Calculated properties

When CuAlBr3Cl in P1 is calculated with HSE06, the calculated least direct gap is 4.30 eV and the calculated band gap with spin-orbit coupling is 4.25 eV. Experimentally, CuAlBr3Cl (alloy, P-42c) has an optical gap of 4.39 eV (diffuse reflectance onset).
When WTeCl9 in P-1 is calculated with HSE06, the calculated least direct gap is 1.22 eV.